Calculated properties

Cd₂FeO₆, 2D sheet / BLYP (remark: doubtful: the run may have ended in a false, metastable or unconverged electronic or spin state) / electron work function: 7.63 eV
Rb₂HgF₄ in #139, at 2 GPa / DFT (r2SCAN) / m_h* (harmonic average over directions): 0.814 m_e
Y₂Sc₂GaN₅ in #139 / PET-OMAD-S (machine-learned potential) / E_form: -1.54 eV/atom
HfZr₂TiO₈ in #6, +1% uniaxial strain along [001] / DFT (LDA) / average volume per atom: 19.4 Å3/atom
NaLaMoO5 in P4/nmm / DFT (PBEsol) (remark: without LO-TO splitting) / top zone-centre optical mode: 874 cm-1
LiAuSe₂ in #15 / DFT (PBE) / average Se-site bond length (4 nearest neighbors): 2.655 Å
In₂GaAlO₆ in #146, -1.5% uniaxial strain along [1-100] / MACE-MPA-0 (machine-learned potential) / average volume per atom: 10.9 Å3/atom
LiCuMnF₄ in #74 / PBE+U / average volume per atom: 12.4 Å3/atom
Ge2TeSe, sheet / RPBE / m_h* (harmonic average over directions): 0.197 m_e
CdZnCl₂Br₂ in #8, +1% biaxial strain in the (100) plane / r²SCAN+D3(BJ) / strain energy per atom: 1.049 meV atom⁻¹ / direction-averaged in-plane stress σ_ip (positive for tension): 0.810 GPa
calcium sulfate in #216, +2% uniaxial strain along [111] / PET-MAD-S 1.6 (machine-learned potential) / average volume per atom: 25.4 Å3/atom [measured: unstrained CaSO4 (Cmcm): volume = 12.73 Å³/atom (diffraction)]
MnFe7 in Cmmm / RPBE (remark: doubtful) / near-Fermi-level density of states (DOS, window half-width ≈ 0.2 eV): 1.049 states/eV per atom / DOS spin polarization near E_F: 26.11 % / max. atomic spin moment m_s: 2.297 μ_B
spinel magnesium chromite / DFT (PBEsol) (remark: not the ground state) / average volume per atom: 10.3 Å3/atom [measured: volume = 10.33 Å³/atom (diffraction)]
PbZnO₂ in #129, +2% biaxial strain in the (001) plane / PBE0 / calculated direct band gap: 2.669 eV
rock-salt sodium bromide in #225 / PET-MAD-S 1.6 (machine-learned potential) / bulk modulus B: 22 GPa [measured: bulk modulus = 20.4 GPa (295 K, average of room-temperature measurements in Landolt-Börnstein)]
NiPSe3 in R3, +1.5% biaxial strain in the (0001) plane, other dimensions held / DFT (LDA) / calculated E_g: 0.36 eV [measured: unstrained NiPSe3 (C2/m): optical gap = 1.2 eV]
GaAs in P63/mmc / rev-vdW-DF2 / mean Fermi velocity ⟨v_F⟩: 3.857 10⁵ m/s
Cd₅S₄Se in #160, -0.8% biaxial strain in the (10-10) plane / DFT (PBEsol) (remark: doubtful: the differences between the cells may be largely numerical noise or rounding) / m_h* (harmonic average over directions): 0.292 m_e
lithium peroxide in #189 / DFT (PBEsol) / mass density: 2.365 g/cm3 / avg. NN distance r_NN: 1.765 Å / a-axis length: 5.325 Å / lattice parameter c: 3.935 Å / average Li-site bond length (6 nearest neighbors): 2.046 Å [measured: LiO (P63/mmc): density = 2.26 g/cm³]
L12 Pt3Ga in Pm-3m / DFT (PBE) / E_form: -0.43 eV/atom [measured: formation enthalpy = -165 kJ/mol (powder, direct synthesis calorimetry at 1373 K)]
Ti₂W₃CN₄ in #156, -0.5% biaxial strain in the (0001) plane / DFT (PBEsol) / near-Fermi-level density of states (DOS, window half-width ≈ 0.2 eV): 0.388 states/eV per atom / strain energy per atom: 1.364 meV atom⁻¹ / direction-averaged in-plane stress σ_ip (positive for tension): -4.134 GPa
cadmium iodide, 2D sheet / DFT (PBEsol) / a-axis length: 4.220 Å / avg. NN distance r_NN: 2.975 Å / geometric thickness (center to center of the outermost atoms): 3.416 Å / minimum first-shell distance around Cd: 2.975 Å / maximum distance from Cd to its first-shell neighbors: 2.975 Å
anatase hafnium oxide, -0.5% biaxial strain in the (001) plane / vdW-DF (remark: without LO-TO splitting) / top zone-centre optical mode: 651 cm-1 [measured: unstrained HfO2 (monoclinic, P21/c): highest zone-centre phonon = 774 cm⁻¹ (highest Raman-active mode, Raman spectroscopy)]
HfSnO4 in R-3m, at 5 GPa / DFT (PBEsol) / volumetric strain: -2.008 %